Simulation summary

MACE-MPA-0 (machine-learned potential) gives Ta2TiSi3C6 [P3m1] an elastic tensor component C44 of 51.23 GPa, a Hill-averaged Poisson ratio of 0.311, a longitudinal acoustic velocity (polycrystalline average) of 6.347 km/s, a polycrystalline transverse sound velocity of 3.322 km/s and a Debye temperature derived from elastic moduli of 479.8 K.
r2SCAN gives orthorhombic ScGaAl2N4 [Cmmm] ((100) plane strained biaxially by +2%) a mean atomic volume of 10 Å³/atom.
HISS gives Sc2AsS [P63/mmc] a calculated Eg of 0.0 eV.
HSE06 gives Pt3S2Se4 [P3m1] a calculated lowest direct bandgap of 1.054 eV.
GFN1-xTB (tight binding) predicts that trigonal SnGe6C [P3m1] has a D(E) averaged from about 0.2 eV below to about 0.2 eV above EF of 0.287 states/eV per atom.
HISS+SOC gives m-HfO2 a calculated lowest direct bandgap of 6.598 eV. When it is measured, the smallest direct gap is 5.61 eV (monoclinic, powder, 300 K, diffuse reflectance).
r2SCAN gives cubic Al3Sn [Pm-3m] a formation energy of 0.2 eV per atom.
PBEsol gives tetragonal AgPF4 [P4/mmm] (remark: without LO-TO splitting) a highest Γ-point phonon frequency of 414 cm-1.